CdEuGeS₄ [Ama2] / DFT-LDA / E_form: -1.01 eV/atom
pyrite-type RhSe₂ / rVV10 / volume per atom: 19.6 Å³/atom; vs experiment: volume 17.84 Å³/atom (diffraction)
GdRh₂ [Fd3̄m] / r2SCAN+rVV10 / Gd spin moment: 7.12 μ_B
Cs2CdGe3S8 [P212121] / B3LYP / volume per atom: 34.1 Å³/atom; vs experiment: volume 28.32 Å³/atom (293 K, diffraction)
hexagonal close-packed Y / r2SCAN+D4 / Y spin moment: 0.41 μ_B
CuLa₃O₂S₃ [Pnma] / GGA-PBEsol / E_form: -2.48 eV/atom
cubic CrN / r2SCAN+rVV10 / compression modulus: 274 GPa; vs experiment: bulk modulus 257 GPa (powder, 300 K, synchrotron X-ray diffraction in a large-volume press)
pyrite-type RuSe₂ / r2SCAN+rVV10 / E_form: -0.55 eV/atom; vs experiment: formation enthalpy -38.6 kcal/mol, or -0.558 eV/atom (298 K)
FeNdO₃ [Pnma] / RPBE / E_form: -2.19 eV/atom; vs experiment: formation enthalpy -1362 kJ/mol (298.15 K)
C15 Co₂Hf / AM05 / net spin moment: 0.15 μB/atom
CsO₈Te₃Y [R3̄] / PBE0 / calculated smallest direct gap: 5.52 eV
hexagonal CW / PBE+D3 / c33: 981 GPa / c44: 318 GPa / c66: 244 GPa; vs experiment: C33 972 GPa (single crystal, ultrasonic pulse-echo), C44 328 GPa (single crystal)